formula; symmetry; case; theory; remark; result; measured
ScTi₅ intermetallic; P6̄2m, no. 189; constrained to the ScHf₅ lattice; r2SCAN meta-GGA; -; out-of-plane (c-axis) ρλ product 17.15 10⁻¹⁶ Ω m²; -
BaZn₂GeSi; I4mm, no. 107; -; r2SCAN meta-GGA; -; lowest zone-center optical phonon frequency (negative if imaginary) 60.95 cm⁻¹; -
silver metaborate (AgBO₂); I4̄2d, no. 122; -; r2SCANh; -; calculated minimum direct energy gap 2.994 eV; -
Cd4SnGeO8; C2/m; +1% biaxial strain in the (010) plane; MACE-MPA-0 (machine-learned potential); -; lowest zone-center optical phonon frequency (negative if imaginary) 64.02 cm⁻¹; -
N2H8AtCl; F-43m; -; DFT (PBEsol); -; "relative permittivity ε_r (electronic contribution, averaged over directions) 3.429; static refractive index n(0) averaged over directions 1.852; optical birefringence (extraordinary minus ordinary) 0.000"; -
copper metasilicate (CuSiO₃); Pmma, no. 51; -1% biaxial strain parallel to (001); vdW-DF-C09; not the ground state; magnetic moment 0.2 μ_B/atom; -
stannite-type CCdTS; -; pressurized to 3 GPa; HSE06 hybrid DFT; -; volume 21 Å³/atom; -
barium strontium copper antimonide (BaSr₃Cu₄Sb₄); C2/m, no. 12; -; rev-vdW-DF2; doubtful: it includes the strain energy of another functional's geometry; mixing enthalpy with respect to P63/mmc BaCuSb and P63/mmc SrCuSb 5.144 meV/atom; -
Ga2PSb; Pmn21; -; B1WC; -; calculated minimum direct energy gap 0.725 eV; -
calcium indium tin oxide (CaIn₂SnO₆); R3, no. 146; -; DFT (PBEsol); -; formation enthalpy -2.0 eV/atom; -
barium copper oxide (BaCuO₄); P1̄, no. 2; -; LC-ωPBE; -; calculated bandgap 7.8 eV; -
Mg₂Si₂GeO₈; C2, no. 5; -; r2SCAN+D3(BJ)-ATM; -; volume 9 Å³/atom; -
hexagonal graphite (carbon); -; uniaxial strain ∥ [11̄00]: -1%; r2SCAN+rVV10; -; avg. transverse strain ε_T 0.040 %; -
CsNa2TaS4; I-42m; -; HSE06 hybrid DFT; -; calculated bandgap 3.6 eV; -
In₂Ga₂Sb₃As; P3m1, no. 156; -3% biaxial strain parallel to (0001); PET-MAD-S 1.6 (machine-learned potential); -; volume 29 Å³/atom; -
Fe₇Pd intermetallic; Im3̄m, no. 229; -; DFT-LDA; -; volume 11 Å³/atom; -
rubidium silver selenide (RbAgSe); P6₃/mmc, no. 194; -; PET-OMat-S+D3(BJ) (machine-learned potential); -; bulk modulus K 31 GPa; -
hafnium tin platinum sulfide (HfSn₂PtS₈); C2/m, no. 12; -; BEEF-vdW; -; Debye characteristic temperature from elastic data 258.4 K; -
Pd6GeSi2; P-62m; -; DFT (PBEsol); -; "lowest zone-center optical phonon frequency (negative if imaginary) 40.50 cm⁻¹; ρ_ab (phonon-limited, 300 K) 27.02 μΩ cm; c-axis resistivity due to electron-phonon scattering at 300 K 17.17 μΩ cm; electron-phonon coupling constant λ 0.361; electronic mean free path ℓ at 300 K 8.463 nm"; -
sodium iridium sulfide (NaIrS₂); R3̄m, no. 166; -; WC; -; calculated minimum direct energy gap 1.080 eV; -
strontium aluminum niobate (Sr₂AlNbO₆); I4/m, no. 87; uniaxial strain ∥ [110]: -1.2%; DFT (PBEsol); -; "lowest zone-center optical phonon frequency (negative if imaginary) 29.97 cm⁻¹; relative permittivity ε_r (electronic contribution, averaged over directions) 4.640; static refractive index n(0) averaged over directions 2.154"; -
WNbS₂Se₂; R3m, no. 160; -; r2SCAN meta-GGA; doubtful: it includes the strain energy of another functional's geometry; formation enthalpy -0.9 eV/atom; -
TlSnSe3; P-31m; -; r2SCAN+D3(BJ); -; "volumetric mass density 6.490 g/cm3; avg. NN distance r_NN 2.609 Å; a 6.893 Å; c-axis length 6.964 Å; avg. NN distance at the Tl site (6 neighbors) 2.907 Å"; -
L12 Pt3In; Pm-3m; +0.75% uniaxial strain along [111]; PET-OMAD-S (machine-learned potential); -; volume 16 Å³/atom; unstrained Pt3In (Pm-3m): volume 15.86 Å³/atom (diffraction)